Calculated properties

ReO3 (space group P6_322, hexagonal), biaxially strained by -3% in the (0001) plane by GGA-PBE => DOS within ~0.2 eV of E_F 0.232 states/eV per atom, ΔE vs. the undeformed cell 20.10 meV per atom, direction-averaged in-plane stress σ_ip (positive for tension) -9.434 GPa
HgPt2S3 (space group P-3m1, trigonal) by LAK => calculated E_gap 0.0 eV
GdFeO3-type ZrBaS3 by GLLB-SC => calculated minimum vertical band gap 2.236 eV; vs measured: band gap 1.96 eV (orthorhombic perovskite, single crystal, 80 K, photoluminescence)
SnPbAl12 (space group P4/mmm, tetragonal), under 6 GPa by GGA-PBE (remark: doubtful) => DOS within ~0.4 eV of E_F 0.556 states/eV per atom
Al2Zr5C3 (space group R-3m, rhombohedral), biaxially strained by -1.6% in the (11-20) plane by AM05 => DOS within ~0.2 eV of E_F 0.312 states/eV per atom
PdNi3Si2 (space group P-3m1) by GGA-PBE => crystallographic density D_x 7.876 g/cm^3, mean distance to the closest neighbouring atom 2.389 Å, a 3.947 Å, unit-cell parameter c 5.291 Å, mean distance between the palladium site and the 14 closest atoms 2.686 Å
BiSc2LaO6 (space group R32, rhombohedral), in the LaTi2BiO6 lattice by GGA-PBEsol => calculated E_gap 1.7 eV
CuPt-ordered InGaAs2 (space group R3m) by PET-OMAD-S (machine-learned potential) => K_0 57 GPa
Ge3SiO8 (space group P2/m), +2% biaxial strain in the (100) plane, other dimensions held by GGA-PBE => calculated minimum vertical band gap 1.250 eV
PbSrSe2 (space group R-3m, rhombohedral) by MACE-MPA-0 (machine-learned potential) => G_Hill 24.42 GPa, Young's modulus E in the Hill approximation 61.01 GPa, second-order elastic constant C11 71.44 GPa, second-order elastic constant C12 20.45 GPa, second-order elastic constant C13 29.45 GPa, second-order elastic constant C33 63.49 GPa
ordered Mg2Si0.5Ge0.5 (space group P4/mmm, tetragonal), +3% strain along the [100] axis, no transverse cell relaxation by PET-MAD-S 1.6+D3(BJ) (machine-learned potential) => lowest optical phonon frequency at Γ (imaginary shown as negative) 140.2 cm-1
ordered SnS1.5Se0.5, nanosheet by LAK (remark: doubtful) => VBM depth below vacuum 6.8 eV
VMoN2 (space group P4/mmm, tetragonal), under 2.5 GPa by LDA => DOS within ~0.2 eV of E_F 0.730 states/eV per atom
Au3Ag2Sn (space group C2/m), -0.5% biaxial strain in the (001) plane by r²SCAN => longest Ag–X distance (X = first-shell neighbor) 3.548 Å, out-of-plane strain normal to (001) 0.519 %
cubic ZrO2 (space group Fm-3m) by GW (G₀W₀@PBE) => calculated E_gap 4.8 eV; vs measured: band gap 5.8 eV (cubic fluorite, indirect)
α-GeTe (space group R3m, rhombohedral), biaxially strained by +0.8% in the (11-20) plane by r²SCAN => ΔE vs. the undeformed cell 0.642 meV per atom, direction-averaged in-plane stress σ_ip (positive for tension) 0.566 GPa
SnTiCd2O6 (space group R3, rhombohedral) by GGA-PBEsol => harmonic mean of the directional hole effective masses 1.245 m₀
FeB-type TiSi (space group Pnma), +3% uniaxial strain along [001] by GGA-PBE (remark: without LO-TO splitting) => highest optical phonon frequency at Γ 443 cm-1
ordered InSb0.5As0.5 (space group P-4m2, tetragonal) by GGA-PBEsol => crystallographic density D_x 5.649 g/cm^3, mean distance to the closest neighbouring atom 2.715 Å, a 4.466 Å, unit-cell parameter c 12.56 Å, mean distance between the antimony site and the 4 closest atoms 2.795 Å
θ-TaN (space group P-6m2) by GGA-PBEsol (remark: without LO-TO splitting) => highest optical phonon frequency at Γ 554 cm-1
hcp Zn (space group P6_3/mmc, hexagonal) by GGA-PBEsol => DOS within ~0.2 eV of E_F 0.195 states/eV per atom, Fermi velocity averaged over the Fermi surface 14.38 10⁵ m/s, melting temperature 673.6 K; vs measured: melting point 692 K (hexagonal)
Cu2GaAlO4 (space group P2/m) by LDA => average volume per atom 10 A^3/atom
ZnTe (space group F-43m, cubic) by LDA (remark: doubtful) => ε(0) 11; vs measured: static permittivity 9.7 (zincblende, 300 K)
FeInO3 (space group R32) by r²SCAN => calculated E_gap 1.9 eV